Q: What does WC give for a neutral Sn-on-Zn antisite (site 2 of 2) in GeO6SnZn2 (space group R3) (40-atom cell, μi = μi(pure element)) (remark: doubtful: it includes the strain energy of another functional's geometry)?
A: The formation energy is 2.6 eV.

Q: What does PBEsol+D3(BJ) give for the (010) surface of InAlO3 (space group Cc) (12.3 Å film)?
A: The conduction band minimum below the vacuum level is 4.5 eV.

In the lab, O2Si (amorphous) shows an electron affinity of 0.9 eV (300 K, approximate).
Task: estimate the HSE06@PBE result for the (0001) facet of quartz (O2Si) (space group P3221) (7.3 Å thick).
Answer: conduction band minimum below the vacuum level 4.3 eV

When AgCl (Fm-3m) is measured, the ionisation energy is 6 eV (photoemission threshold).
Task: estimate the TPSS result for the (001) surface of rock-salt AgCl (space group Fm-3m) (13.6 Å film).
Answer: ionization potential 5.4 eV

Q: What does DFT-PBEsol give for TiMoAl6 (space group P4/mmm) (under -1.2% of biaxial strain in the (001) plane)?
A: The cell parameter a is 3.745 angstrom and the c is 8.459 angstrom.

Task: estimate the r²SCAN+D3(BJ) result for Sb substituting for Te (site 1 of 8) in WMo3Te8 (space group Pm) (1 in 16).
Answer: N(E) within ~0.4 eV of EF 0.301 states/eV per atom

Q: What does WC give for a neutral missing Zr atom in N3Ti2Zr (space group P-3m1) (cell size N_atoms = 24)?
A: The N(E) within ~0.4 eV of EF is 0.363 states/eV per atom.

Task: estimate the LDA (VWN) result for the (001) Cu5Mn surface (space group P2/m) (19.0 Å thick).
Answer: N(E) within ~0.2 eV of EF 0.473 states/eV per atom, DOS spin polarization near EF -30.31 % and maximum local spin moment 3.288 μB

Task: estimate the LDA (VWN) result for a 2D sheet of 2H-S2Ta (thickness of 3 layers).
Answer: N(E) within ~0.2 eV of EF 0.745 states/eV per atom

Q: What does MACE-MPA-0 (machine-learned potential) give for a neutral missing Mo atom (site 2 of 2) in C4Mo3W (space group Pmm2) (32-atom cell, μi = μi(pure element))?
A: The formation energy is 4.3 eV.

Task: estimate the rigid-ion Morse (force field) result for Mg4O8SiSn (space group F-43m).
Answer: mean atomic volume 11 A^3/atom

Experimentally, Si0.5Ge0.5 (alloy, amorphous) has an optical gap of 1.43 eV (film, hydrogenated a-Si,Ge:H, about 50 at.% Ge, magnetron sputtered, Tauc plot).
Q: What does MS2 give for GeSi (space group P3m1)?
A: The theoretical max. energy gap near EF is 0.639 eV and the theoretical HOMO-LUMO energy gap ΔEHL is 0.639 eV.

Q: What does DFT-PBE give for the (11-20) LaY surface (space group R3m) (3.7 Å thick)?
A: The N(E) within ~0.2 eV of EF is 2.714 states/eV per atom.

Q: What does r²SCAN+rVV10 give for a W atom occupying a Mo lattice site in MoN (space group Amm2) (25% W-doped, under -3% (10-10) epitaxial strain)?
A: The N(E) within ~0.4 eV of EF is 0.508 states/eV per atom.

Q: What does MACE-MPA-0+D3(BJ) (machine-learned potential) give for GaInN12Sc4Y6 (space group C2/m)?
A: The highest Γ-point phonon frequency of the simulation cell is 646.9 cm⁻¹.

Experiment gives YIr (Pm-3m) a volume of 19.65 Å³/atom (diffraction).
Task: estimate the DFT (r2SCAN) result for B2 YIr (space group Pm-3m).
Answer: mean atomic volume 20 A^3/atom